DFT results

* LuMnFeO4 (#160): r²SCAN+U E(trial's own order) − E(lowest order found, collinear or not) 1.2 meV per magnetic atom, frozen-geometry noncollinear (NCL) energy gain 4.6 meV per magnetic atom, spin-spin angle θij of the nearest noncollinear pair 60 deg, stabilisation energy of non-collinear magnetic order with respect to the lowest-energy collinear order 1.2 meV per magnetic atom, energy gain of noncoplanar order over the lowest coplanar or collinear state 0.0 meV per magnetic atom, stabilisation of the most favourable collinear or non-collinear magnetic structure with respect to FM 144 meV per magnetic atom
* Cu2Mg3O4Cl2 (#139): r2SCAN meta-GGA net magnetization 0.00 μB per atom
* K3FeTe2O9 (P63/mmc): HSE06 hybrid DFT largest local moment 4.10 μB, spontaneous magnetization 0.00 T
* rock-salt zirconium(IV) carbide (#225): DFT (PBEsol) mass density 6.74 g cm⁻³, electronic DOS g(EF) 0.15 per eV per atom; vs experiment: density 6.44 g/cm³ (given as specific gravity)
* tristrontium diarsenate (#166): HSE06 hybrid DFT calculated band gap 6.15 eV
* SrIrSi3 (#107): r2SCAN meta-GGA formation energy from the elements -0.65 eV atom⁻¹
* TiSe (Pnma): DFT (PBE) formation energy from the elements -1.12 eV atom⁻¹; vs experiment: TiSe (phase not stated): formation enthalpy -222 kJ/mol (298.15 K, provisional value, uncertainty 42 kJ/mol, phase homogeneity range uncertain, calorimetry)
* CuTe2Br (#14): r²SCAN+D4 average volume per atom 29.3 Å³ per atom; vs experiment: volume 28.44 Å³/atom (diffraction)
* NbGa4 (#129): DFT (PBE) formation energy from the elements -0.23 eV atom⁻¹
* EuS2 (#140): r²SCAN+rVV10 calculated band gap 0.00 eV
* Gd4N2S3 (#58): DFT (PBE) average volume per atom 21.1 Å³ per atom
* Rb2KCdF5 (#123): PBE0 calculated direct band gap 7.27 eV, mass density 3.78 g cm⁻³
* SrEuS2 (#166): r²SCAN+U, with Eu²⁺ and U = 5 eV bottom of the unoccupied 4f states (r2SCAN+U) 11.2 eV, position of the highest occupied 4f level (r2SCAN+U) 0.9 eV
* Mn3Ag3SbAs2 (#189): r2SCAN meta-GGA formation energy from the elements -0.07 eV atom⁻¹
* Ca2Pt2Zn (#71): the RPA on formation and cohesion (on PBEsol's orbitals) formation energy in the random phase approximation -0.86 eV atom⁻¹
* SrMn3O4 (#166): r²SCAN+U calculated direct band gap 2.31 eV